formula; symmetry; system; functional; remark; V/N [Å^3/atom]; measured
Pt2ZrSe3Te3; P3m1; -; r2SCAN+D3(BJ); -; 24.4; -
Co4Zr3Ge4; Immm; -; SevenNet-l3i5 (machine-learned potential); -; 15.2; -
CdI2-type VTe2; -; -; r2SCAN+rVV10; -; 26.0; VTe2 (C2/m): volume = 24.47 Å³/atom (diffraction)
NiPtFe2N; P4/mmm; P = 5 GPa; PBEsol; -; 10.7; -
Ge; Im-3m; -; OFR2; -; 18.3; Ge (Fd-3m): volume = 22.63 Å³/atom (298 K, diffraction)
Au4Ag4Ge; I4/mmm; -; r²SCAN; -; 17.4; -
D019 Ir3W; -; -1.6% isotropic strain within the (11-20) plane; MACE-MPA-0 (machine-learned potential); -; 14.4; unstrained Ir3W (P63/mmc): volume = 14.35 Å³/atom (diffraction)
La2S2HF; P-6m2; -; r²SCAN; -; 19.0; -
MoHf11; Immm; -; PET-MAD-S 1.6 (machine-learned potential); -; 21.6; -
SnAlFe14; Cmmm; -; HSE06; doubtful; 13.1; -
GaInPAs; Pmm2; -; PET-OMat-S (machine-learned potential); -; 25.1; -
Pt2Ta3ZrGe4; Cm; -0.5% [001] uniaxial strain; PET-OMAD-S (machine-learned potential); -; 16.5; -
C14H22Cl2Cu2N4O2; P-1; -; rVV10; -; 9.3; volume = 9.98 Å³/atom (293 K, diffraction)
BaSrPd2Rh4In8; P2/m; -; HSE06; -; 22.4; -
C16H10ZnN4O2; P-1; +1.2% [100] uniaxial strain; HSE06+D3; -; 10.0; -
Ga2AlP2As; I4/mmm; -; PBEsol; -; 17.0; -
C3S8; P-1; P = 4.5 GPa; r2SCAN+rVV10; -; 17.1; C3S8 (P-1) at ambient pressure: volume = 20.98 Å³/atom (diffraction)
KRbS; Pnma; -; MS-PBEl; -; 34.8; -
Re3Se2Te4; P-6m2; -; rev-vdW-DF2; -; 24.6; -
NaAu3HfTe4; P-43m; +3.6% biaxial strain in the (001) plane; PBEsol; -; 31.0; -
Ti2GaC; R3m; +1% uniaxial strain along [1-100]; SevenNet-0 (machine-learned potential); -; 13.9; -
Ga2In2AsSb3; R-3m; -; r²SCAN; -; 24.6; -
Al4GaAsSb4; Imm2; P = 1 GPa; PBEsol; -; 27.4; -
C30H18; P2_1/c; P = 4 GPa; rVV10; -; 7.9; C30H18 (P21/c) at ambient pressure: volume = 9.30 Å³/atom (100 K, diffraction)